1. In3AlO6 (Ia-3): r2SCAN surface energy weighted by Wulff facet area fractions 1.012 J/m², Wulff area fraction of the main facet family 96 %, equilibrium crystal shape (ECS) flatness 1, degree of elongation of the equilibrium particle shape 1, Wulff shape sphericity Ψ 0.86, formation energy of a 5 nm nanoparticle -2.041 eV atom⁻¹
2. Sc3Ni2Si3 (Cmcm): r²SCAN+rVV10 magnetic moment per atom 0.00 μB per atom
3. BaRhAs2 (Cmcm): r²SCAN+rVV10 average volume per atom 22.5 A^3/atom
4. tetragonal K4ZrSe4 (P42/nmc, no. 137): r²SCAN+rVV10 magnetic moment per atom 0.00 μB per atom
5. shandite-type Ni3Sn2S2, neutral S-site vacancy, sulfur chemical potential at its upper limit: r2SCAN defect formation enthalpy ΔHf 2.31 eV
6. monoclinic Sr2Au3Hg (Cm, no. 8): r²SCAN+rVV10 (remark: 44% if the elements aren't told apart) Wulff area fraction of the main facet family 24 %
7. monoclinic TlIn3S5 (C2/m, no. 12), (201) facet: r2SCAN ionisation energy 6.08 eV
8. tetragonal Cs2PdI6 (I4/mmm, no. 139): HSEsol ΔEf -0.91 eV atom⁻¹
9. monoclinic YScSi2O7 (C2, no. 5): r2SCAN incompressibility 155 GPa
10. cubic In3VO6 (Ia-3, no. 206): r²SCAN+U density 6.56 g/cm³, energy relative to competing phases 33 meV/atom
11. tetragonal Al2GeS (I-42d, no. 122): r2SCAN average volume per atom 21.8 A^3/atom
12. NiRuS4 (P21/c), pH: 7: a Pourbaix diagram (r²SCAN, with tabulated energies of ions and oxides) Pourbaix decomposition energy at pH 7 and 0 V 0.06 eV atom⁻¹, fraction of non-O, non-H atoms dissolved or released as gas at pH 7 and 0 V 17 %, Pilling–Bedworth ratio for the O-containing solids formed at pH 7 and 0 V 0.0
13. rhombohedral GaAlAsP (R3m, no. 160), interstitial Li: the study of a defect (r²SCAN, against HSE06's band edges) mid-gap defect formation energy in the most favourable chemical-potential limit 0.47 eV, ΔEf of the interstitial (EF at mid-gap, μ of the pure element) -0.40 eV
14. tetragonal YAu2 (I4/mmm, no. 139), (100) facet, slab: large: r2SCAN E_ads(O) from r2SCAN -2.05 eV
15. scheelite SrWO4 (I41/a): a fit to the RPA's screening (on r²SCAN's bands) screening parameter μ 1.40 Å⁻¹
16. monoclinic LuTa3O9 (P21/m, no. 11), interstitial Cu: the study of a defect (r²SCAN, against HSE06's band edges, with one trapped carrier's self-interaction removed) mid-gap defect formation energy in the most favourable chemical-potential limit 0.14 eV, ΔEf of the interstitial (EF at mid-gap, μ of the pure element) 0.14 eV
17. cubic BiPdS (P213, no. 198): r²SCAN+rVV10 incompressibility 97 GPa
18. tetragonal TbCuOS (P4/nmm, no. 129): r2SCAN density 7.39 g/cm³, energy relative to competing phases 26 meV/atom
19. monoclinic In5As3Se3 (Cm, no. 8): r2SCAN calculated bandgap 0.77 eV
20. trigonal Cs2NbF6 (P-3m1, no. 164): HSE06 calculated minimum direct band gap 2.42 eV, calculated Eg^SOC 2.36 eV
21. triclinic Mg4Mn5Te3O18 (P-1, no. 2), (1-12) facet: r²SCAN+U surface energy per unit area 1.17 J/m²
22. monoclinic DyClF2 (P21/m, no. 11): optB86b-vdW ΔEf -3.73 eV atom⁻¹
23. monoclinic Ca4Nb2O9 (P21/c, no. 14): HSE06 average volume per atom 12.8 A^3/atom
24. orthorhombic TlSnPS4 (Pna21, no. 33): HSEsol calculated bandgap 2.22 eV
25. cubic MgCd3S4 (P-43m, no. 215): r2SCAN ΔEf -1.02 eV atom⁻¹
26. monoclinic CoTiAs2O6 (C2/c, no. 15): r²SCAN+U maximum magnetic moment on an individual atom 2.56 Bohr magnetons, spontaneous magnetization 0.00 T, E(lowest non-FM order) − E(FM) -3 meV per magnetic atom
27. cubic Co7Pd24As (Pm-3m, no. 221): r2SCAN calculated bandgap 0.00 eV
28. rhombohedral MgHf(BO3)2 (R-3, no. 148): r²SCAN+rVV10 incompressibility 157 GPa
29. Rb2NiAs2 (Cmcm): r²SCANh calculated minimum direct band gap 1.28 eV, calculated Eg^SOC 1.25 eV, density 4.35 g/cm³, energy relative to competing phases -61 meV/atom
30. tetragonal Ti3Pd2 (P4/mmm, no. 123), (111) facet: r2SCAN surface energy per unit area 1.92 J/m²
31. tetragonal Li4LaPd2 (P42/mnm, no. 136): r2SCAN ΔEf -0.40 eV atom⁻¹
32. L12 TiPt3 (Pm-3m), (211) surface: r2SCAN E_vac − EF 4.89 eV; vs observed: TiPt3 (Pm-3m): work function 5.02 eV (single crystal, (111) face, ultraviolet photoelectron spectroscopy)